beta-cristobalite SiO2 (I-42d), +0.75% biaxial strain in the (001) plane
functional: PBE+D3(BJ)
atomic volume: 13.6 Å^3/atom
experiment: unstrained SiO2 (P3221): volume 12.57 Å³/atom (diffraction)

Si, at 4.5 GPa
functional: PBEsol
atomic volume: 19.2 Å^3/atom
experiment: Si (Fd-3m) at ambient pressure: volume 20.02 Å³/atom (300 K, diffraction)

Si2GeSn (Pmm2)
functional: r²SCAN
atomic volume: 24.1 Å^3/atom

AlWCN (P3m1)
functional: LAK
atomic volume: 12.0 Å^3/atom

Cu3Au-type Pt$_{3}$In, -1% biaxial strain in the (001) plane
functional: MACE-MPA-0 (machine-learned potential)
atomic volume: 16.6 Å^3/atom
experiment: unstrained Pt3In (Pm-3m): volume 15.86 Å³/atom (diffraction)

MoTa2C3 (P-3m1)
functional: PET-OMat-S (machine-learned potential)
atomic volume: 11.0 Å^3/atom

rock-salt YSe (Fm$\bar{3}$m)
functional: LDA
atomic volume: 22.5 Å^3/atom
experiment: volume 23.76 Å³/atom (diffraction)

pyrite-type NiAs$_{2}$
functional: PBEsol
atomic volume: 15.6 Å^3/atom
experiment: volume 16.01 Å³/atom (diffraction)

Ca3PbSe4 (Pm-3m)
functional: vdW-DF-C09
atomic volume: 26.5 Å^3/atom

CdTe, +0.8% uniaxial strain along [110]
functional: Stillinger-Weber (force field)
atomic volume: 34.6 Å^3/atom
experiment: unstrained CdTe (F-43m): volume 34.01 Å³/atom (diffraction)

B2 SrCd
functional: r²SCAN
atomic volume: 33.0 Å^3/atom
experiment: volume 32.07 Å³/atom (diffraction)

tetragonal PbTiO$_{3}$, at 15 GPa
functional: PET-OMat-S (machine-learned potential)
atomic volume: 11.7 Å^3/atom
experiment: PbTiO3 (P4mm) at ambient pressure: volume 12.66 Å³/atom (90 K, diffraction)